Within MGGAC, a neutral nitrogen vacancy (site 3 of 3) in trigonal Ti₂CN in No. 156 (48-atom cell) is found to have a density of electronic states g(E) within roughly 0.4 eV on either side of the Fermi level of 0.292 states/eV per atom.
An iodine atom occupying a sulfur lattice site in 1T-TaS₂ (5.56% I) was studied in HSEsol+SOC, where its density of electronic states g(E) within roughly 0.4 eV on either side of the Fermi level equals 0.218 states/eV per atom.
tetragonal CoPd₄Ni₄ intermetallic in No. 139 was studied in r2SCAN, where its density of electronic states g(E) within roughly 0.4 eV on either side of the Fermi level equals 0.875 states/eV per atom, its spin polarization near the Fermi level equals -68.20 % and its maximum local spin moment equals 2.238 Bohr magnetons.
A lithium atom occupying a silicon lattice site in hexagonal Co₃Si (cobalt silicide) in No. 194 (25% Li) was studied in revTPSS, where its density of electronic states g(E) within roughly 0.4 eV on either side of the Fermi level equals 1.132 states/eV per atom, its spin polarization near the Fermi level equals -64.67 %, its total spin magnetic moment of the cell equals 15.4 Bohr magnetons and its maximum local spin moment equals 1.546 Bohr magnetons.
Within optB86b-vdW, tetragonal Mo₃Pt₂Cu₃ intermetallic in No. 115 is found to have a density of electronic states g(E) within roughly 0.4 eV on either side of the Fermi level of 0.667 states/eV per atom.
Within LDA, tetragonal TaAl intermetallic in No. 141 is found to have a density of electronic states g(E) within roughly 0.4 eV on either side of the Fermi level of 0.602 states/eV per atom.
A zinc atom occupying an indium lattice site in orthorhombic Ag₅In₂Sn intermetallic in No. 47 (25% Zn) was studied in LDA, where its density of electronic states g(E) within roughly 0.4 eV on either side of the Fermi level equals 0.318 states/eV per atom.
Within r2SCAN, a neutral oxygen vacancy (next to 4 Mg and 2 Ni) in tetragonal Mg₆CrNiO₈ (magnesium chromium nickel oxide) in No. 123 (32-atom cell) is found to have a density of electronic states g(E) within roughly 0.4 eV on either side of the Fermi level of 0.080 states/eV per atom, a spin polarization near the Fermi level of 12.69 %, a total spin magnetic moment of the cell of 10.05 Bohr magnetons and a maximum local spin moment of 3.046 Bohr magnetons.
A neutral interstitial nitrogen atom in tetragonal Co₂NiAl₃ intermetallic in No. 123 (24-atom cell) was studied in SCAN, where its density of electronic states g(E) within roughly 0.4 eV on either side of the Fermi level equals 0.449 states/eV per atom.
rhombohedral PtPd₃Bi₈ intermetallic in No. 148 was studied in optB86b-vdW, where its density of electronic states g(E) within roughly 0.4 eV on either side of the Fermi level equals 0.475 states/eV per atom.
Within r2SCAN, a phosphorus atom occupying a carbon lattice site (site 2 of 2) in orthorhombic HfTi₇C₂N₂ in No. 25 (1 in 8) is found to have a density of electronic states g(E) within roughly 0.4 eV on either side of the Fermi level of 0.528 states/eV per atom.
A selenium atom occupying a sulfur lattice site (site 2 of 7) in trigonal TiSn₃S₇Te in No. 156 (1 in 21) was studied in rVV10, where its density of electronic states g(E) within roughly 0.4 eV on either side of the Fermi level equals 0.390 states/eV per atom.
A titanium atom occupying an yttrium lattice site (next to 3 Ca, 12 Mg and 1 Y) in trigonal CaMg₈Y₃ intermetallic in No. 156 (1 in 9) was studied in PBEsol+SOC (remark: doubtful: the run may have ended in a false, metastable or unconverged electronic or spin state), where its density of electronic states g(E) within roughly 0.4 eV on either side of the Fermi level equals 1.086 states/eV per atom, its total spin magnetic moment of the cell equals 0.011 Bohr magnetons and its maximum local spin moment equals 0.032 Bohr magnetons.
antiperovskite MgCo₃C in No. 221 was studied in r2SCAN, where its density of electronic states g(E) within roughly 0.4 eV on either side of the Fermi level equals 0.674 states/eV per atom, its spin polarization near the Fermi level equals -4.67 % and its maximum local spin moment equals 0.859 Bohr magnetons.
Within SCAN, neutral antisite tantalum on the vanadium sublattice in orthorhombic Ta₂VRu₅ intermetallic in No. 55 (32-atom cell) is found to have a density of electronic states g(E) within roughly 0.4 eV on either side of the Fermi level of 0.474 states/eV per atom.
Within vdW-DF-C09, CuO in Fm-3m is found to have a density of electronic states g(E) within roughly 0.4 eV on either side of the Fermi level of 0.716 states/eV per atom, a G_VRH of 53.13 GPa, a VRH Young's modulus of 146.6 GPa, a second-order elastic constant C11 of 281.3 GPa, a second-order elastic constant C12 of 164.1 GPa and a second-order elastic constant C44 of 49.77 GPa. As measured, CuO (C2/c) has a shear modulus of 47 GPa (polycrystal, measured elastic data extrapolated to full density) and a Young's modulus of 125 GPa (polycrystal, measured elastic data extrapolated to full density).
A neutral selenium vacancy (site 8 of 8) in monoclinic TaWMo₂Se₈ (tantalum tungsten molybdenum selenide) in No. 8 (24-atom cell) was studied in HISS, where its density of electronic states g(E) within roughly 0.4 eV on either side of the Fermi level equals 0.097 states/eV per atom.
Within r2SCAN+rVV10, Fe substituting for Ir in La2IrPd in Fm-3m (1 in 8) (remark: doubtful: the run may have ended in a false, metastable or unconverged electronic or spin state) is found to have a density of electronic states g(E) within roughly 0.4 eV on either side of the Fermi level of 0.636 states/eV per atom, a spin polarization near the Fermi level of -15.44 %, a total spin magnetic moment of the cell of 1.174 Bohr magnetons and a maximum local spin moment of 2.488 Bohr magnetons.
A tin atom occupying a niobium lattice site in hexagonal NbAu₂ intermetallic in No. 191 (1 in 9) was studied in TASK, where its density of electronic states g(E) within roughly 0.4 eV on either side of the Fermi level equals 0.431 states/eV per atom.
A neutral titanium vacancy (4-fold site) in orthorhombic Ti₄ZnN₂ (titanium zinc nitride) in No. 63 (42-atom cell) was studied in HSE06, where its density of electronic states g(E) within roughly 0.4 eV on either side of the Fermi level equals 0.350 states/eV per atom.
Within r2SCAN-L, tetragonal LaAu₄Ag₂ intermetallic in No. 139 is found to have a density of electronic states g(E) within roughly 0.4 eV on either side of the Fermi level of 0.470 states/eV per atom.
Within SCAN, neutral antisite niobium on the ruthenium sublattice in tetragonal Nb₃MoRu₂ intermetallic in No. 123 (24-atom cell) is found to have a density of electronic states g(E) within roughly 0.4 eV on either side of the Fermi level of 0.577 states/eV per atom.
Within r2SCAN, a magnesium atom occupying an aluminum lattice site (site 1 of 2) in D022 NbAl₃ in No. 139 (1 in 27) is found to have a density of electronic states g(E) within roughly 0.4 eV on either side of the Fermi level of 0.207 states/eV per atom.
A neutral molybdenum vacancy (next to 11 Al and 1 Ti) in monoclinic TiMo₂Al₈ intermetallic in No. 8 (33-atom cell) was studied in HSE06, where its density of electronic states g(E) within roughly 0.4 eV on either side of the Fermi level equals 0.299 states/eV per atom.
Within r2SCAN+SOC, Pd2Ge in P31m is found to have a density of electronic states g(E) within roughly 0.4 eV on either side of the Fermi level of 0.240 states/eV per atom.
An arsenic atom occupying a selenium lattice site in orthorhombic ZnSnCSe in No. 24 (25% As) was studied in PBEsol, where its density of electronic states g(E) within roughly 0.4 eV on either side of the Fermi level equals 0.236 states/eV per atom.
Within LDA, a neutral Si-on-Mo antisite in MoSiC2 in P-4m2 (32-atom cell) is found to have a density of electronic states g(E) within roughly 0.4 eV on either side of the Fermi level of 0.617 states/eV per atom.
Within LDA, C substituting for O in IrO2 in P42/mnm (12.5% C) is found to have a density of electronic states g(E) within roughly 0.4 eV on either side of the Fermi level of 0.444 states/eV per atom.
Within r2SCAN, ZrNi2Al5 in I4/mmm is found to have a density of electronic states g(E) within roughly 0.4 eV on either side of the Fermi level of 0.300 states/eV per atom.
monoclinic InGa₃N₂Sb₂ in No. 5 was studied in r2SCAN, where its density of electronic states g(E) within roughly 0.4 eV on either side of the Fermi level equals 0.115 states/eV per atom.
Within MS0, a hafnium atom occupying a zirconium lattice site in tetragonal Zr₂PbO₂ (zirconium lead oxide) in No. 139 (25% Hf) is found to have a density of electronic states g(E) within roughly 0.4 eV on either side of the Fermi level of 0.411 states/eV per atom.
Within optPBE-vdW, a neutral zirconium self-interstitial in triclinic ScZr₄N (scandium zirconium nitride) in No. 2 (36-atom cell) is found to have a density of electronic states g(E) within roughly 0.4 eV on either side of the Fermi level of 0.963 states/eV per atom.